Q: What does optB88-vdW give for delta′-niobium mononitride (space group P63/mmc, no. 194)?
A: The bulk modulus B0 is 309 GPa.
As measured, NbN (hexagonal epsilon-NbN, P63/mmc) has a bulk modulus of 360 GPa (powder, synchrotron XRD in diamond-anvil cell).

Task: estimate the MACE-MPA-0 (machine-learned potential) result for Pb4AlRuTa2O12 (space group I4/mmm).
Answer: bulk modulus B0 170 GPa

Task: estimate the MACE-MPA-0 (machine-learned potential) result for Ni3SO6 (space group R3, no. 146) (remark: not the ground state).
Answer: bulk modulus B0 225 GPa

Q: What does MACE-MPA-0 (machine-learned potential) give for Ni3CoGeSi3 (space group Pm, no. 6)?
A: The bulk modulus B0 is 165 GPa.

Q: What does BLYP give for Rb (space group Im-3m) (remark: doubtful: the pseudopotential, basis or grid may have caused an error)?
A: The bulk modulus B0 is 6 GPa.
Measurements on it find a bulk modulus of 2.6 GPa (cubic, 298 K).

Task: estimate the PBE result for C (space group Fd-3m).
Answer: bulk modulus B0 434 GPa
Experiment gives it a bulk modulus of 443 GPa (diamond).

Q: What does PBE give for In2Hf2O7 (space group C2/m)?
A: The bulk modulus B0 is 109 GPa.

Task: estimate the LDA result for rocksalt indium(III) phosphide (space group Fm-3m, no. 225).
Answer: bulk modulus B0 89 GPa
When it is measured, the bulk modulus is 130 GPa (6-coordinate, high-pressure phase).

Q: What does GFN1-xTB (tight binding) give for Ga6PAs5 (space group P3m1, no. 156)?
A: The bulk modulus B0 is 58 GPa.

Task: estimate the MACE-MPA-0 (machine-learned potential) result for intermetallic Ir4CoCu4Al7 (space group Cmm2, no. 35).
Answer: bulk modulus B0 180 GPa

Task: estimate the rVV10 result for ordered WSe0.5Te1.5 (space group P3m1, no. 156).
Answer: bulk modulus B0 43 GPa

Q: What does PBE+D3(BJ) give for CuGaBr4 (space group P2/m)?
A: The bulk modulus B0 is 24 GPa.

Q: What does MACE-MPA-0 (machine-learned potential) give for IrNiSi4 (space group R-3m)?
A: The bulk modulus B0 is 169 GPa.

Q: What does SevenNet-l3i5 (machine-learned potential) give for barium aluminum zirconium oxide (BaAl2ZrO6) (space group P4/mmm, no. 123)?
A: The bulk modulus B0 is 186 GPa.

Task: estimate the PET-OMAD-S (machine-learned potential) result for WO3 (space group P4/nmm).
Answer: bulk modulus B0 173 GPa
Experimentally, WO3 (P21/c) has a bulk modulus of 27 GPa.

Q: What does PBE give for intermetallic LiZrNbAg (space group Pmm2, no. 25)?
A: The bulk modulus B0 is 87 GPa.